First-principles data

## Ga₄N (Pm3̄m)
DFT-PBEsol results
cell volume per atom: 15.7 Å³/atom

## TaSbO₅ (I4mm)
PET-OMat-S (machine-learned potential) results
cell volume per atom: 18.9 Å³/atom

## RuCo₈Zn₇Sb₈ (Fm3̄m)
DFT-PBE results
cell volume per atom: 16.4 Å³/atom

## Sc₄AlN₅ (I4/mmm)
DFT-PBEsol results
cell volume per atom: 10.7 Å³/atom

## MgPt₃N₃F₃ (Pm), ε_biax = -3% in the (001) plane
PET-MAD-S 1.6 (machine-learned potential) results
cell volume per atom: 12.9 Å³/atom

## Bi₄PO₄Cl (C2/m), ε_biax = -3% in the (001) plane
MACE-MPA-0 (machine-learned potential) results
cell volume per atom: 19.5 Å³/atom

## WC-type NbN (P6̄m2), ε_biax = -4.5% in the (0001) plane
DFT (r2SCAN) results
cell volume per atom: 10.1 Å³/atom
experiment: unstrained NbN (P-6m2): volume 10.44 Å³/atom (diffraction)

## WZ InAs
LAK results
cell volume per atom: 30.0 Å³/atom
experiment: InAs (F-43m): volume 27.79 Å³/atom (diffraction)

## NaSnP (P63mc)
DFT-PBEsol results
cell volume per atom: 25.1 Å³/atom

## K₂TaPO₆ (Fm3̄m)
DFT-PBEsol results
cell volume per atom: 10.5 Å³/atom

## Ag (R3̄m)
PET-OMAD-S (machine-learned potential) results
cell volume per atom: 16.6 Å³/atom
experiment: Ag (Fm-3m): volume 16.87 Å³/atom (diffraction)

## In₃ScAl₂N₆ (P31m)
DFT-PBEsol results
cell volume per atom: 13.5 Å³/atom

## ScLuIn2O6 (I-42m)
DFT (r2SCAN) results
cell volume per atom: 12.8 Å³/atom

## hcp Hf (P63/mmc)
AM05 results
cell volume per atom: 21.6 Å³/atom
experiment: volume 22.35 Å³/atom (diffraction)

## Zr2N2S (P-3m1), -2.4% biaxial strain in the (11-20) plane
DFT-PBEsol results
cell volume per atom: 13.9 Å³/atom
experiment: unstrained Zr2N2S (P-3m1): volume 14.43 Å³/atom (diffraction)

## LuYAl₂O₆ (R32)
MS2 results
cell volume per atom: 9.9 Å³/atom

## MgZn₂O₃ (P3m1), ε_biax = +1.5% in the (0001) plane
rigid-ion Morse (force field) results
cell volume per atom: 11.8 Å³/atom

## Ga₅BN₄As₂ (P3m1)
DFT-PBEsol results
cell volume per atom: 13.4 Å³/atom

## cubic Laves phase HfZn₂
MACE-MPA-0 (machine-learned potential) results
cell volume per atom: 16.4 Å³/atom
experiment: volume 16.34 Å³/atom (diffraction)

## ScBi₂FeO₆ (R3)
DFT-PBEsol results
remark: not the ground state
cell volume per atom: 12.9 Å³/atom

## alpha-Bi₂Se₃, ε_biax = +1.6% in the (0001) plane
PET-OMAD-S+D3(BJ) (machine-learned potential) results
cell volume per atom: 26.9 Å³/atom
experiment: unstrained Bi2Se3 (R-3m): volume 28.38 Å³/atom (diffraction)

## WTi₂ (I4/mmm)
PET-OMat-S (machine-learned potential) results
cell volume per atom: 16.8 Å³/atom

## Au₄InBi (R3)
PET-OMat-S+D3(BJ) (machine-learned potential) results
cell volume per atom: 20.4 Å³/atom

## CoPd₂Ni (P4/mmm), ε_biax = +1.5% in the (110) plane
MACE-MPA-0 (machine-learned potential) results
cell volume per atom: 13.6 Å³/atom

## In₄AsPSb₂ (Pm), uniaxially strained by -1% along [100]
DFT-PBE results
cell volume per atom: 31.9 Å³/atom

## Ga₄TeSe₂S (P3m1)
SevenNet-l3i5+D3(BJ) (machine-learned potential) results
cell volume per atom: 25.5 Å³/atom

## Pd₂In (P6₃/mmc)
DFT-PBE results
cell volume per atom: 17.3 Å³/atom

## InAlAsSb (Pm), +0.75% uniaxial strain along [100]
PBE+D3 results
cell volume per atom: 29.4 Å³/atom

## W3VS7Se (P3m1)
PBE+D3(BJ) results
cell volume per atom: 17.4 Å³/atom

## Ti₂NbTa₂C₅ (R3m), ε_biax = -1% in the (0001) plane
DFT-PBE results
cell volume per atom: 10.7 Å³/atom

## Pb₂SeTe (P4mm), uniaxially strained by -1% along [001]
GFN1-xTB (tight binding) results
cell volume per atom: 28.7 Å³/atom

## BaSrHf2O6 (P4/mmm)
DFT-PBE results
cell volume per atom: 14.5 Å³/atom